First-principles data

- AlAgZr in P-6m2, hexagonal: PET-OMAD-S (machine-learned potential) E_form -0.32 eV per atom
- AgKCsF5 in Pmmm, orthorhombic: HSE06 (remark: doubtful: it relaxed to a cell whose proportions differ from the given one's by over 8%) largest normal-mode wavenumber at the simulation cell's Brillouin-zone center 568.8 cm^-1, ΔH_mix relative to Cs2AgF5 (P4/mmm) and K2AgF5 (P4/mmm) -0.002 meV per atom
- AlIr2Ca2Si in P4mm, tetragonal: WC E_form -0.72 eV per atom
- Cs4ZnP2 in R-3m, +1.6% biaxial strain in the (0001) plane: r2SCAN εs 9.2
- indium tantalate (InTaO4) in C2/m, monoclinic: HSE06 cell volume per atom 14.2 Å³/atom [measured: InTaO4 (P2/c): volume = 11.98 Å³/atom (diffraction)]
- Tl3Pd2 in P-3m1, trigonal, -0.8% biaxial strain parallel to (10-10): HSE06 min. optical phonon freq. at Γ (imag. as negative) 56.79 cm^-1
- BiLu3Sb2O6 in C2/m, monoclinic: optB86b-vdW (remark: doubtful: it includes the strain energy of another functional's geometry) ΔH_mix relative to LuBiO2 (R-3m) and LuSbO2 (R-3m) -0.342 meV per atom
- Te2O3F2 in P-1, triclinic, ε_biax = +2% in the (001) plane, all other strains zero: r2SCAN+D3(BJ) mean NN distance 1.913 Å, shortest O–neighbor distance in the first coordination shell 1.882 Å, longest O bond length in the first coordination shell 2.131 Å
- Sn2CdBaTe4 in P2/m, monoclinic: r2SCAN+SOC cell volume per atom 34.5 Å³/atom
- PbGe9 in R3m: r2SCAN cell volume per atom 24.6 Å³/atom
- PtHgS2 in P3m1: SCAN+rVV10 mh* (harmonic average over directions) 0.557 mₑ
- cadmium metatantalate (CdTa2O6) in Imm2, orthorhombic: GAM min. optical phonon freq. at Γ (imag. as negative) -132.9 cm^-1